First-principles data

Crystal	Symmetry	Theory	Result	expt.
C2 Ge1 Sn1 Ti2	P3m1	PET-MAD-S 1.6 (machine-learned potential)	Hill shear modulus 39.46 GPa; polycrystalline Young's modulus (Hill) 106.5 GPa; C11 163.3 GPa; C12 88.67 GPa; C13 88.77 GPa; C33 212.0 GPa	-
Ba2CdO3	C2/c	MACE-MPA-0 (machine-learned potential)	Hill shear modulus 23.51 GPa; polycrystalline Young's modulus (Hill) 61.59 GPa; Voigt-Reuss-Hill Poisson ratio ν_VRH 0.310; aggregate compressional wave velocity VP 3.797 km/s; polycrystalline transverse sound velocity 1.993 km/s; Debye temperature from elastic constants 243.1 K	-
CuPt-ordered Ga0.5Al0.5As	-	PBE	Hill shear modulus 40.29 GPa; polycrystalline Young's modulus (Hill) 99.94 GPa; Voigt-Reuss-Hill Poisson ratio ν_VRH 0.240; theoretical Vickers hardness (Hv, empirical model) 6.083 GPa; aggregate compressional wave velocity VP 5.213 km/s	-
Al10 Ni3 Pt1 Rh1	Pm	MACE-MPA-0 (machine-learned potential)	Hill shear modulus 56.66 GPa; polycrystalline Young's modulus (Hill) 147.6 GPa	-
SiGe	R-3m	MACE-MPA-0 (machine-learned potential)	Hill shear modulus 47.06 GPa; polycrystalline Young's modulus (Hill) 117.6 GPa; C11 148.8 GPa; C12 48.31 GPa; C13 36.57 GPa; C33 165.4 GPa	-
Nb1 Pt1 Si1	F-43m	MACE-MPA-0 (machine-learned potential)	Hill shear modulus 18.99 GPa; polycrystalline Young's modulus (Hill) 55.07 GPa; C11 214.1 GPa; C12 169.6 GPa; C44 17.06 GPa; Voigt-Reuss-Hill Poisson ratio ν_VRH 0.450	-
ordered Zr0.5Ti0.5Si	Pmn2_1	PET-OMAD-S (machine-learned potential)	Hill shear modulus 93.06 GPa; polycrystalline Young's modulus (Hill) 229.0 GPa; Voigt-Reuss-Hill Poisson ratio ν_VRH 0.230; aggregate compressional wave velocity VP 7.218 km/s; polycrystalline transverse sound velocity 4.273 km/s; Debye temperature from elastic constants 560.3 K	-
cuprite Cu2O	-	r2SCAN+D4	Hill shear modulus 6.52 GPa; polycrystalline Young's modulus (Hill) 19.24 GPa; C11 146.7 GPa; C12 126.3 GPa; C44 4.78 GPa	shear modulus = 10.35 GPa (cuprite), Young's modulus = 30.1 GPa, C11 = 121 GPa (cuprite, simple cubic, quoted earlier experiment), C12 = 108.6 GPa (cuprite, 293 K), C44 = 10.9 GPa (cubic)
K1 La2 Rb1 S4	C2/m	PET-OMat-S (machine-learned potential)	Hill shear modulus 21.35 GPa; polycrystalline Young's modulus (Hill) 53.63 GPa	-
Br1 Cl2 Cu3	Immm	PET-OMat-S (machine-learned potential)	Hill shear modulus 10.35 GPa; polycrystalline Young's modulus (Hill) 29.34 GPa; Voigt-Reuss-Hill Poisson ratio ν_VRH 0.417; aggregate compressional wave velocity VP 3.686 km/s; polycrystalline transverse sound velocity 1.388 km/s; Debye temperature from elastic constants 180.3 K	-
ordered In0.4Ga0.6Sb	R3m	MACE-MPA-0 (machine-learned potential)	Hill shear modulus 21.44 GPa; polycrystalline Young's modulus (Hill) 55.55 GPa; C11 79.14 GPa; C12 29.63 GPa; C13 25.55 GPa; C33 87.52 GPa	-
FeCo9	P-6m2	MEAM (force field)	Hill shear modulus 82.36 GPa; polycrystalline Young's modulus (Hill) 216.9 GPa; C11 315.3 GPa; C12 144.4 GPa; C13 127.7 GPa; C33 350.0 GPa	-
ScInAl2N4	P3m1	PET-MAD-S 1.6 (machine-learned potential)	Hill shear modulus 76.01 GPa; polycrystalline Young's modulus (Hill) 198.8 GPa; C11 279.7 GPa; C12 118.9 GPa; C13 112.7 GPa; C33 299.9 GPa	-
In1 N3 Sc1 Y1	Imm2	PET-MAD-S 1.6+D3(BJ) (machine-learned potential)	Hill shear modulus 111.5 GPa; polycrystalline Young's modulus (Hill) 278.4 GPa; Voigt-Reuss-Hill Poisson ratio ν_VRH 0.249; aggregate compressional wave velocity VP 7.268 km/s; polycrystalline transverse sound velocity 4.203 km/s; Debye temperature from elastic constants 594.6 K	-
Ga1 Na1 Se2	I4/mcm	PET-OMat-S (machine-learned potential)	Hill shear modulus 9.52 GPa; polycrystalline Young's modulus (Hill) 25.43 GPa; C11 31.99 GPa; C12 29.45 GPa; C13 5.77 GPa; C33 91.62 GPa	-
C5 Hf1 W1 Zr3	R3m	PET-OMAD-S (machine-learned potential)	Hill shear modulus 166.6 GPa; polycrystalline Young's modulus (Hill) 407.7 GPa; C11 458.0 GPa; C12 130.3 GPa; C13 151.3 GPa; C33 434.0 GPa	-